Simulation summary

trigonal VWN [P3m1, #156]
functional: DFT (r2SCAN)
cell volume per atom: 11.3 A^3/atom

AlB2-type scandium diboride [P6/mmm, #191]
functional: PBEsol+SOC
cell volume per atom: 9.9 A^3/atom
observed: volume 10.08 Å³/atom (diffraction)

tetragonal Cu₂CaGe₂ [I4/mmm, #139]
functional: SevenNet-l3i5 (machine-learned potential)
cell volume per atom: 17.7 A^3/atom

Fe3RuPt4 [I4/mmm]
functional: MACE-MPA-0 (machine-learned potential)
remark: not the ground state
cell volume per atom: 14.3 A^3/atom

KNa2ZnH5 [Immm]
functional: r²SCAN+D3(BJ)-ATM
cell volume per atom: 12.6 A^3/atom

orthorhombic K₄SiGeP₄ [I222, #23]
functional: DFT (LDA)
cell volume per atom: 26.0 A^3/atom

Pb5SnS2Te4 [Pm], -2.4% biaxial strain in the (100) plane
functional: DFT (r2SCAN)
cell volume per atom: 31.5 A^3/atom

rhombohedral In₂ScAlN₄ [R3̄m, #166]
functional: PET-OMat-S+D3(BJ) (machine-learned potential)
cell volume per atom: 11.2 A^3/atom